Simulation summary

HSE06 gives Cs2CeO3 in Cmc21 a calculated electronic band gap of 4.00 eV.
r²SCAN predicts that BeSiN2 in Pmc21 has a ΔEf of -1.39 eV atom⁻¹.
r²SCAN predicts that a (0001)-oriented Sc2Re3Os surface in P6_3/mmc, No. 194 has a WF of 2.99 eV.
r2SCAN+rVV10 predicts that NaLiAl3SbTe4 in Imm2, No. 44 has a calculated electronic band gap of 1.51 eV.
r2SCAN, against HSE06's band edges predicts that N(O) in Cu2Ta4O11 in C2/c, No. 15 has a depth of the impurity acceptor level above the top of the valence band of 0.64 eV and a min(ET − EV, EC − ET) for the deepest defect level of 0.64 eV.
HSE06 gives Li2HgS2 in C2/m, No. 12 a calculated direct band gap of 3.26 eV and a bandgap calculated with spin–orbit coupling (SOC) of 3.03 eV.
r²SCAN gives FeCo3Pt2 in P2/c a volumetric mass density of 13.58 g/cm^3, an energy above the convex hull of competing phases of 85 meV per atom, an E_coh of 5.16 eV atom⁻¹ and a total density of states (TDOS) at EF of 0.72 per eV per atom.
r²SCAN predicts that BaIrO3 in Pnma, No. 62 has a total magnetic moment per atom of 0.08 μ_B/atom. In experiments on BaIrO3 (9-layer polytype, C2/m), the saturation moment per atom is 0.006 μB (5 K, magnetisation).
PBEsol gives Ta3AuC2As in P21/m a volumetric mass density of 14.07 g/cm^3, an energy above the convex hull of competing phases of 66 meV per atom and a total density of states (TDOS) at EF of 0.41 per eV per atom.
r2SCAN+rVV10 predicts that Lu2Sc2C3 in I2_13, No. 199 has a B0 of 101 GPa.
HSE06 predicts that ZnGaAlSiAs4 in P-42_1m, No. 113 has a calculated direct band gap of 1.90 eV, a bandgap calculated with spin–orbit coupling (SOC) of 1.82 eV, a volumetric mass density of 4.56 g/cm^3 and an energy above the convex hull of competing phases of 3 meV per atom.
r2SCAN+rVV10 gives GaRhTe3 in R3m, No. 160 a ΔEf of -0.39 eV atom⁻¹.
r²SCAN predicts that a (116)-oriented Sr2Cu2ZnO2Te2 surface in I4/mmm, No. 139 has a specific surface energy of 0.57 J/m2.
r²SCAN gives Hf24Si7PoO64 in P-42m, No. 111 a ΔEf of -3.51 eV atom⁻¹.
r²SCAN gives KHfAsSe in R3m, No. 160 a volumetric mass density of 5.96 g/cm^3, an energy above the convex hull of competing phases of 23 meV per atom and an E_coh of 4.43 eV atom⁻¹.
HSE06 gives Li2LaAlO4 in P3121 a ΔEf of -2.85 eV atom⁻¹.
r²SCAN predicts that CaBe2N2 in I4/mcm, No. 140 (spin-unpolarized) has a calculated electronic band gap of 1.74 eV.
r²SCAN gives a (1-11)-oriented La5Th3Ge6 surface in P1, No. 1 a specific surface energy of 1.06 J/m2.
r²SCAN predicts that Ta3Nb2V2S2 in I4/mmm, No. 139 has a volumetric mass density of 9.72 g/cm^3, an E_coh of 6.23 eV atom⁻¹ and a total density of states (TDOS) at EF of 0.71 per eV per atom.
derived from HSE06, and from the study of self-trapping (r2SCAN, with the carrier's self-interaction removed), with any spin-orbit correction gives K3Mg3H2F7 in P4/mmm a calculated Eg (incl. any SOC shift) − STH level depth of 2.01 eV.
r²SCAN predicts that Ta3W in Immm has a ΔEf of -0.06 eV atom⁻¹.
r²SCAN gives Al16GeAs15 in I-43m a ΔEf of -0.56 eV atom⁻¹.
optB86b-vdW predicts that Sn2Nb2Se4Cl3 in R3 has a volumetric mass density of 4.82 g/cm^3, an energy above the convex hull of competing phases of 51 meV per atom and a total density of states (TDOS) at EF of 0.29 per eV per atom.
r²SCAN gives MnSiTe3 in P-31c, No. 163 a volume per atom of 28.7 A^3/atom.